DFT results

crystal  space group  case  method  remark  result  measured
TiW3  P4/mmm, tetragonal  -  AM05  -  cell volume per atom 15.6 Å3/atom  -
BeZnCd2S4  P-42m, tetragonal  -  r2SCAN  doubtful: the cell and its end members may not have kept one structure  ΔH_mix relative to BeCd3S4 (P-43m) and BeZn3S4 (P-43m) 15.33 meV per atom  -
Hf4ZnP  I422  -  r2SCAN  doubtful  intrinsic resistivity at 300 K 61.3 uOhm cm  -
molybdenum diphosphide  Cmc21, orthorhombic  -1.5% uniaxial deformation along [100]  HSE06  -  calculated VBM–CBM gap 0.00 eV  unstrained MoP2 (orthorhombic Cmc21): band gap = 0 eV (metallic, no gap)